First-principles data

| Formula | Space group | Case | Functional | Remark | Result | observed |
|---|---|---|---|---|---|---|
| ScTaV2Re2 | Imm2, no. 44 | under 12 GPa pressure | rSCAN | - | density of states within about 0.2 eV of the Fermi level 0.388 states/eV per atom | - |
| MgCd2Mn3Te6 | P4/mmm, no. 123 | - | MACE-MPA-0 (machine-learned potential) | - | formation energy -0.27 eV per atom | - |
| SrSc2ZrO6 | P4/mmm, no. 123 | - | MACE-MPA-0 (machine-learned potential) | without LO-TO splitting | highest zone-center phonon 831 cm⁻¹ | - |
| WCr22C6 | Fm-3m, no. 225 | - | GGA-PBE | - | volume 10.2 Å³ per atom | - |
| Ni2Cu2N | P4/mmm, no. 123 | -0.8% uniaxial strain parallel to [110] | GGA-PBEsol | - | volume 10.3 Å³ per atom | - |
| CoAl7 | Cmmm | - | EAM (force field) | - | shear modulus (Hill average) 36.33 GPa; Young's modulus (Hill average) 95.61 GPa | - |
| W2CoCu | P4/mmm, no. 123 | - | SevenNet-0 (machine-learned potential) | - | formation energy 0.23 eV per atom | - |
| TlYTe2 | I4/mcm, no. 140 | - | r²SCAN | - | formation energy -1.05 eV per atom | - |
| TiSiCSn | P3m1, no. 156 | - | PET-OMat-S (machine-learned potential) | - | lowest optical phonon at the zone centre (negative if imaginary) 67.13 cm⁻¹ | - |
| WMo3Te8 | P-6m2, no. 187 | -3% uniaxial strain parallel to [11-20] | optB86b-vdW | - | energy relative to the unstrained cell 9.477 meV/atom; uniaxial stress, positive in tension -4.127 GPa | - |
| MgZnO2 | R-3m, no. 166 | - | HSE06@PBE | - | calculated band gap 4.17 eV | MgZnO2 (alloy, P63mc): band gap = 4.5 eV (film) |
| Hg2SSe | P3m1, no. 156 | - | PET-OMAD-S+D3(BJ) (machine-learned potential) | - | volume 26.2 Å³ per atom | - |
| Sc4InN5 | R-3m | - | PET-OMAD-S (machine-learned potential) | - | elastic constant C44 110.1 GPa | - |
| LiNbO3-type MnTiO3 | - | under 2.5 GPa pressure | r²SCAN | - | calculated band gap 1.08 eV | - |
| CdGeCS | Pmm2 | - | GGA-PBE | - | calculated band gap 0.00 eV | - |
| AgIn2Sn2 | I4/mmm, no. 139 | - | PET-OMAD-S (machine-learned potential) | - | elastic constant C44 13.55 GPa | - |
| Ba2CuTe3 | P-6, no. 174 | under 2 GPa pressure | PET-OMAD-S (machine-learned potential) | doubtful: it relaxed to a cell whose proportions differ from the given one's by over 8% | volume 44.2 Å³ per atom | - |
| ZrN | Fm-3m | on the lattice of TiN | GGA-PBEsol | without LO-TO splitting | highest zone-center phonon 740 cm⁻¹ | - |
| SnSe2 | - | freestanding sheet | AM05 | - | electron affinity 5.26 eV | - |
| Ba2NaRuO6 | Fm-3m, no. 225 | - | GGA-PBEsol | - | formation energy -1.92 eV per atom | - |
| SrHgPI | Pmm2 | - | HSEsol | - | calculated smallest direct gap 1.588 eV | - |
| C3Si | P-4m2, no. 115 | - | PET-OMAD-S (machine-learned potential) | - | elastic constant C44 284.1 GPa; Poisson's ratio (Hill average) 0.152; Vickers hardness (empirical estimate) 37.03 GPa; longitudinal speed of sound in a polycrystal 13.35 km/s; transverse speed of sound in a polycrystal 8.546 km/s; elastic Debye temperature 1402 K | - |
| Al2NP | Pmc21, no. 26 | - | PET-MAD-S 1.6 (machine-learned potential) | - | lowest optical phonon at the zone centre (negative if imaginary) 150.9 cm⁻¹ | - |
| InNiPdSn | P3m1, no. 156 | in the AgNiPdSn lattice | r²SCAN | - | density of states within about 0.2 eV of the Fermi level 0.550 states/eV per atom; mean Fermi velocity 5.030 10⁵ m/s | - |
| Sn3S4Se2 | - | sheet, +0.5% biaxial strain in its plane | PET-OMat-S (machine-learned potential) | - | energy relative to the unstrained cell 0.495 meV/atom; mean in-plane stress, positive in tension 0.386 N/m | - |
| BiVS4 | P-6m2, no. 187 | - | PBE+D3(BJ) | - | density of states within about 0.2 eV of the Fermi level 0.674 states/eV per atom; spin polarisation near the Fermi level -21.05 %; largest spin moment on one atom 0.826 μB | - |
| TlGa2AlP4 | Pm, no. 6 | - | GGA-PBE | - | electron effective mass 0.09 electron masses | - |
| In2Ga3N5 | R3m, no. 160 | +1.5% [1-100]/[11-20] shear strain | GFN1-xTB (tight binding) | - | energy relative to the unstrained cell 0.437 meV/atom; shear stress 0.653 GPa | - |
| LaYSc2O6 | P-3m1, no. 164 | -1.5% (0001) biaxial strain, out-of-plane dimension fixed | r²SCAN | - | energy relative to the unstrained cell 8.098 meV/atom; mean in-plane stress, positive in tension -5.891 GPa | - |
| RbLaS2 | R-3m, no. 166 | -2.4% (10-10) biaxial strain | PET-OMAD-S (machine-learned potential) | - | volume 29.0 Å³ per atom | unstrained RbLaS2 (R-3m): volume = 30.54 Å³/atom (293 K, diffraction) |
| L10 NiZn | - | +1% strain along the [110] axis, no transverse cell relaxation | GGA-PBE | - | density of states within about 0.2 eV of the Fermi level 0.316 states/eV per atom; energy relative to the unstrained cell 0.661 meV/atom; uniaxial stress, positive in tension 2.092 GPa | - |
| Mg2SiGeO6 | R3 | - | r²SCAN | doubtful: it includes the strain energy of another functional's geometry | formation energy -2.61 eV per atom | - |